{"formula": "ordered In0.5Ga0.5P0.75As0.25", "sg": "Pmm2", "xc": "HSE06@PBE", "computed minimum vertical band gap [eV]": 1.309}
{"formula": "Si2GeO6", "sg": "C222", "case": "at 2.5 GPa", "xc": "PBEsol", "remark": "doubtful", "largest O–ligand distance in the first coordination shell [Å]": 1.724}
{"formula": "TlAlZr2O6", "sg": "Amm2", "case": "on the lattice of TlGaZr2O6", "xc": "PBEsol", "average distance from each atom to its closest neighbor [Å]": 2.002, "mean Al-site bond distance (CN = 5) [Å]": 1.926}
{"formula": "Ca3Ag3P2Sb", "sg": "P-6", "case": "on the lattice of Ca3Ag3P2As", "xc": "PBE", "lowest zone-center optical phonon frequency (negative if imaginary) [1/cm]": 69.90}
{"formula": "sodium arsenide", "sg": "Fm-3m", "case": "-1.5% uniaxial strain along [110], other dimensions held", "xc": "PBEsol", "strain energy Es [meV/atom]": 1.462, "σ (uniaxial, tension positive) [GPa]": -0.893}
{"formula": "CuBiO2", "sg": "P4mm", "case": "at 8 GPa", "xc": "PBEsol", "dilatation ΔV/V [%]": -8.851}
{"formula": "indium monoselenide", "case": "freestanding sheet", "xc": "PBEsol", "lowest zone-center optical phonon frequency (negative if imaginary) [1/cm]": 36.43}
{"formula": "NaFeO2", "sg": "C2/m", "case": "+2.4% biaxial strain in the (100) plane", "lab value": "unstrained NaFeO2 (R-3m): saturation moment per atom = 1.25 μB (in a saturating field, pulsed-field magnetization to 25 T)", "xc": "r2SCAN", "magnetic moment [μB/atom]": 0.00}
{"formula": "TiGeO4", "sg": "Cmmm", "case": "+2% biaxial strain in the (100) plane", "xc": "r2SCAN", "computed band gap [eV]": 1.57}
{"formula": "ordered Ga1.5Al1.5N2As", "sg": "Pmm2", "xc": "r2SCAN", "computed band gap [eV]": 0.00}
{"formula": "molybdenum monocarbide", "sg": "P3m1", "case": "-1.5% biaxial strain in the (0001) plane", "xc": "LDA", "remark": "doubtful", "strain energy Es [meV/atom]": 10.25}
{"formula": "Cd3SSe2", "sg": "I-4m2", "xc": "PBE", "lowest zone-center optical phonon frequency (negative if imaginary) [1/cm]": 40.69}
{"formula": "Ge2ZrHfO6", "sg": "Pmm2", "xc": "r2SCAN", "V/N [A^3/atom]": 13.9}
{"formula": "2H-lead iodide", "case": "-1.5% biaxial strain in the (0001) plane", "xc": "rev-vdW-DF2", "strain energy Es [meV/atom]": 1.605, "average in-plane stress (σxx + σyy)/2 (tensile > 0) [GPa]": -0.417}
{"formula": "orthorhombic InS", "sg": "Pnnm", "case": "+4.5% shear strain between [100] and [001]", "xc": "PBEsol", "strain energy Es [meV/atom]": 2.976, "tangential stress [GPa]": 0.915}
{"formula": "HfSi2O6", "sg": "C222", "case": "at 2 GPa", "xc": "PBEsol", "electron effective mass [m0]": 0.56}
{"formula": "ordered Mo0.5W0.5N", "sg": "P-6m2", "case": "P-6m2 order with 25% unlike pairs", "xc": "SevenNet-l3i5 (machine-learned potential)", "energy relative to the P-6m2 ordering with 8% unlike pairs [meV/atom]": 14.27}
{"formula": "BaVO2S", "sg": "Pmm2", "case": "no spin", "xc": "r2SCAN+rVV10", "remark": "doubtful", "electronic density of states near the Fermi level (within about 0.4 eV) [states/eV per atom]": 0.578}
{"formula": "tantalum disilicide", "sg": "I4/mmm", "xc": "PBE", "remark": "without LO-TO splitting", "highest Γ-point phonon frequency [1/cm]": 338}
{"formula": "monoclinic HfO2", "sg": "P21/c", "case": "+3% uniaxial strain along [010]", "lab value": "unstrained HfO2 (monoclinic, P21/c): band gap = 6.0 eV (approximate)", "xc": "HSE06@PBE", "computed band gap [eV]": 5.87}
{"formula": "dhcp silver", "lab value": "volume = 18.04 Å³/atom (diffraction)", "xc": "PET-OMat-S (machine-learned potential)", "V/N [A^3/atom]": 17.8}
{"formula": "Nb2MoRu9", "sg": "P4/mmm", "case": "-3% biaxial strain in the (110) plane", "xc": "r2SCAN", "V/N [A^3/atom]": 13.8}
{"formula": "TiMo", "sg": "Cmmm", "xc": "LDA", "remark": "without LO-TO splitting", "highest Γ-point phonon frequency [1/cm]": 244}
{"formula": "Sb2SSeI2", "sg": "Pmn21", "xc": "SevenNet-0+D3(BJ) (machine-learned potential)", "lowest zone-center optical phonon frequency (negative if imaginary) [1/cm]": 24.20}
{"formula": "Mo4RuCo", "sg": "R-3m", "case": "at 6 GPa", "xc": "PBEsol", "computed band gap [eV]": 0.00}
{"formula": "Mn2PtNi", "sg": "Pmmm", "case": "+0.5% biaxial strain in the (001) plane", "xc": "LDA", "remark": "doubtful; without LO-TO splitting", "highest Γ-point phonon frequency [1/cm]": 295}
{"formula": "MoNbRe2", "sg": "C2/m", "xc": "SevenNet-0 (machine-learned potential)", "V/N [A^3/atom]": 16.0}
{"formula": "MgTaNbO6", "sg": "P42nm", "case": "+1.5% biaxial strain in the (001) plane", "xc": "PBEsol", "strain component in the direction normal to (001) [%]": -0.877}
{"formula": "ordered Mg0.25Zn0.75S", "sg": "Pm", "xc": "LAK", "harmonic mean of the directional hole effective masses [m0]": 0.554}
{"formula": "SrPbTi2O6", "sg": "Pmm2", "lab value": "Pb0.5Sr0.5TiO3 (alloy): optical gap = 3.55 eV (film)", "xc": "r2SCAN", "computed band gap [eV]": 2.49}
{"formula": "platinum dialuminide", "sg": "Fm-3m", "case": "on the lattice of PtIn2", "xc": "PBE", "average distance from each atom to its closest neighbor [Å]": 2.797, "mean Al-site bond distance (CN = 4) [Å]": 2.797}
{"formula": "Sr2RuSnO6", "sg": "C2/m", "case": "+3% shear strain between [010] and [001]", "xc": "LDA", "electronic density of states near the Fermi level (within about 0.2 eV) [states/eV per atom]": 0.488, "spin polarization near the Fermi level [%]": -95.68, "maximum local spin moment [μB]": 1.310}